PBE+D3(BJ) gives K<sub>4</sub>HBr<sub>3</sub> in P4/mmm, No. 123 a calculated band gap of 3.30 eV.
HSEsol predicts that Zr11VO24 in Pmm2 (+2% biaxial strain in the (001) plane) has a calculated band gap of 2.82 eV.
HSE06 hybrid DFT gives CdI2-type SnSe<sub>2</sub> a calculated band gap of 0.93 eV. Measurements on it find a band gap of 1.03 eV (n-type).
HSE06@PBE gives GeSi2O6 in C2 (+2% biaxial strain in the (001) plane, other dimensions held) a calculated band gap of 6.40 eV.
GGA-PBE predicts that ordered CdSe<sub>0.25</sub>Te<sub>0.75</sub> in R3m, No. 160 has a calculated band gap of 0.26 eV.
r2SCAN+rVV10 predicts that ordered Cd<sub>0.5</sub>Zn<sub>0.5</sub>S in Ima2, No. 46 (-4.5% biaxial strain in the (100) plane, other dimensions held) has a calculated band gap of 2.06 eV.
GGA-PBE gives Mn<sub>3</sub>PtZn<sub>4</sub> in Cmmm, No. 65 (spins alternating (100) planes) a calculated band gap of 0.00 eV.
HSE06@PBE gives Ca6SiGeO2 in Imm2 (+2.4% uniaxial strain along [100]) a calculated band gap of 0.73 eV. In the lab, unstrained Ca6SiGeO2 (alloy, Pnma) shows a band gap of 0.84 eV (diffuse reflectance).
HSE06@PBE gives YInN<sub>2</sub> in P-3m1, No. 164 a calculated band gap of 1.91 eV.
r2SCAN meta-GGA predicts that Ni5CuAl6 in Cmmm has a calculated band gap of 0.00 eV.
PBE0 predicts that LiAgSe in P4/nmm, No. 129 (+2% biaxial strain in the (001) plane) has a calculated band gap of 1.83 eV.
GW (G0W0 from PBEsol) gives wurtzite AlAs in P63mc a calculated band gap of 2.37 eV. Experiment gives AlAs (zincblende, F-43m) a band gap of 2.15 eV (300 K, indirect).
HSE06 hybrid DFT predicts that SrTiO3 in P63/mmc (+1% uniaxial strain along [1-100]) has a calculated band gap of 3.34 eV. When unstrained SrTiO3 (Pm-3m) is measured, the band gap is 3.2 eV (298 K).
revPBE predicts that CoNiSi4 in R-3m (+1% biaxial strain in the (10-10) plane, other dimensions held) has a calculated band gap of 0.00 eV.
GW (G0W0 from PBE) predicts that ordered GaP<sub>0.5</sub>As<sub>0.5</sub> in Cm, No. 8 has a calculated band gap of 1.89 eV. When GaP0.5As0.5 (alloy, F-43m) is measured, the band gap is 2.05 eV.
GLLB-SC gives Sc2Ge2Te5 in P-3m1 a calculated band gap of 1.16 eV.